Simulation summary

Al2LuLaO6 (#164) / revTPSS / atomic volume: 12.2 Å^3/atom
Ba3Al2Sn2 (Immm), +0.8% biaxial strain in the (001) plane / PET-OMat-S (machine-learned potential) / atomic volume: 36.7 Å^3/atom; vs experiment: unstrained Ba3Al2Sn2 (Immm): volume 35.41 Å³/atom (diffraction)
Zn4SSe2Te (#25), ε_[100] = +1%, uniaxial / Stillinger-Weber (force field) / atomic volume: 23.7 Å^3/atom
GaAlO3 (R-3c) / PET-MAD-S 1.6 (machine-learned potential) / atomic volume: 9.2 Å^3/atom
Pb2NaCsBr6 (#123) / HSEsol / calculated direct band gap: 2.163 eV
SnPb (#166), biaxial ε∥ = +3%, (10-10) plane / r²SCAN / atomic volume: 29.9 Å^3/atom
Hg2SSe (P-4m2), -0.5% biaxial strain in the (001) plane / GGA-PBE / lowest q = 0 optical phonon frequency ν_opt (minus sign if imaginary): 19.73 1/cm
Mn6Ti2LiO13 (#148) / PBE+U / net magnetic moment μ: 1.14 μB/atom
Heusler Co2ZnGe / r²SCAN / average DOS within approximately ±0.2 eV of the Fermi level: 0.597 states/eV per atom / ⟨vF⟩: 2.579 10⁵ m/s
GeSe, two-dimensional crystal, in-plane εxx = εyy = -3% / GGA-PBE / ionization potential (IP): 4.05 eV
rock-salt TaC (#225) / GGA-PBE / average DOS within approximately ±0.2 eV of the Fermi level: 0.321 states/eV per atom / ⟨vF⟩: 9.453 10⁵ m/s
FeB-type YNi (Pnma), -0.8% biaxial strain in the (001) plane / GGA-PBEsol / average DOS within approximately ±0.2 eV of the Fermi level: 0.747 states/eV per atom / energy difference ΔE with respect to the unstrained lattice: 0.942 meV atom⁻¹ / half-trace of the in-plane stress tensor (compression negative): -0.867 GPa
SrMn2BiO6 (I4mm) / HSE / calculated band gap: 0.00 eV
Nb3Zr2CN4 (#71), biaxial ε∥ = -1%, (001) plane / GGA-PBE (remark: doubtful: the k-mesh, or the interpolation on it, may be too coarse) / average DOS within approximately ±0.2 eV of the Fermi level: 0.414 states/eV per atom
Cr2NaKSe4 (#12), ferromagnetic configuration / SCAN / net magnetic moment μ: 0.75 μB/atom
rutile GeO2 (P42/mnm), +1% biaxial strain in the (100) plane / HSE06@PBE / calculated direct band gap: 2.773 eV; vs experiment: unstrained GeO2 (rutile, P42/mnm): band gap 4.68 eV (10 K, optical absorption)
Al2CuSiO6 (#164) / PBE+D3(BJ) / average DOS within approximately ±0.2 eV of the Fermi level: 0.305 states/eV per atom / spin polarisation in the vicinity of the Fermi level: -96.71 % / maximum local spin moment: 0.646 μ_B
NiCo2Fe3 (#65), biaxial ε∥ = +0.75%, (010) plane / GGA-PBE / longest center-to-vertex distance in the Co coordination polyhedron: 3.027 Å / strain along the (010) plane normal: -0.686 %
cubic LaCoO3 (Pm-3m), at 10 GPa / WC (remark: doubtful) / maximum local spin moment: 1.096 μ_B
TiHf2S6, two-dimensional crystal, in-plane εxx = εyy = +1% / GGA-PBEsol / energy difference ΔE with respect to the unstrained lattice: 1.826 meV atom⁻¹ / average in-plane stress (tensile positive): 0.952 N/m
CaCN2 (#166), biaxial ε∥ = -1%, (0001) plane / GGA-PBEsol / c-axis length: 14.86 Å / ρ_calc: 2.358 g/cm3 / avg. NN distance rNN: 1.534 Å / distance from carbon to the closest atom in its first coordination shell: 1.234 Å / longest center-to-vertex distance in the C coordination polyhedron: 1.234 Å / strain along the (0001) plane normal: 0.541 %; vs experiment: unstrained CaCN2 (F5_1 type, R-3m): a = 3.68, c = 14.88 Å; unstrained CaCN2 (R-3m): density 2.292 g/cm³ (293 K)
18R-ZnS (#160) / mBJ / average electron effective mass: 0.27 m₀; vs experiment: ZnS (phase not stated): electron mass 0.28 m_e (300 K)
Hg2Sb2Te5 (P-3m1), -1% biaxial strain in the (0001) plane / PBE+D3(BJ) (remark: doubtful) / average DOS within approximately ±0.2 eV of the Fermi level: 0.263 states/eV per atom / energy difference ΔE with respect to the unstrained lattice: 1.128 meV atom⁻¹
CSi2N4 (P21/m) / GFN1-xTB (tight binding) / calculated band gap: 3.64 eV
GaYSc3N5 (#8) / GGA-PBEsol / mean bond length between the Y site and its 6 nearest neighbours: 2.345 Å
MnMg4O5 (#166) / MACE-MPA-0 (machine-learned potential) / C44: 79.21 GPa
V2GeO2, two-dimensional crystal / GGA-PBEsol / average DOS within approximately ±0.2 eV of the Fermi level: 0.861 states/eV per atom / spin polarisation in the vicinity of the Fermi level: 51.89 %
rutile-type ZrO2, biaxial ε∥ = -1.2%, (100) plane / HSE06@PBE / calculated direct band gap: 5.582 eV; vs experiment: unstrained ZrO2 (monoclinic, P21/c): smallest direct gap 5.3 eV (electron energy loss spectroscopy)
As2Se3 (C2/m) / PBE+D3(BJ) / atomic volume: 22.9 Å^3/atom; vs experiment: volume 23.13 Å³/atom (diffraction)
Li2Na2SSe (#160) / GGA-PBE / bulk elastic modulus: 31 GPa
Ge2Si3C3Sn2 (#160), biaxial ε∥ = -2%, (0001) plane / GGA-PBEsol / calculated band gap: 0.00 eV
AlGaIn2P4 (#8) / vdW-DF (remark: doubtful: it includes the strain energy of another functional's geometry) / E_form: -0.37 eV atom⁻¹